| compound | space group | functional | ΔEf [eV per atom] | measured |
|---|---|---|---|---|
| BaAgSb | P63/mmc | r²SCAN+rVV10 | -0.93 | - |
| orthorhombic Y2Li3CsS5 | Cmcm | r2SCAN | -1.97 | - |
| NiPt | R-3m | r2SCAN | -0.11 | NiPt (P4/mmm): formation enthalpy -19 kJ/mol (298 K, calorimetry) |
| tetragonal SnInCoLa2 | P4/mmm | r2SCAN | -0.50 | - |
| monoclinic Tb2LaRb3Se6 | C2/m | r²SCAN+rVV10 | -2.05 | - |
| tetragonal Ga5ZnTi4 | P4/m | r2SCAN | -0.47 | - |
| La2RhIr4Ge3 | P-4m2 | r2SCAN | -0.76 | - |
| orthorhombic ZrInAuTe3 | Cmcm | r²SCAN+rVV10 | -0.57 | - |
| monoclinic Sn2Ba3S7 | P21/c | r²SCAN+rVV10 | -1.56 | - |
| tetragonal AgCu7 | I4/mmm | r2SCAN | 0.06 | - |
| trigonal InLaPbCl6 | P-31c | r²SCAN+rVV10 | -1.88 | - |
| trigonal GaMnRbF6 | P312 | r²SCAN+U | -3.00 | - |
| triclinic Mn5RbS8 | P1 | r2SCAN | -1.00 | - |
| orthorhombic Cu2LaCa | Amm2 | r2SCAN | -0.11 | - |
| Ti2IrTe6 | C2/m | r²SCAN+rVV10 | -0.62 | - |
| PdTi3S6 | R-3 | r2SCAN | -1.38 | - |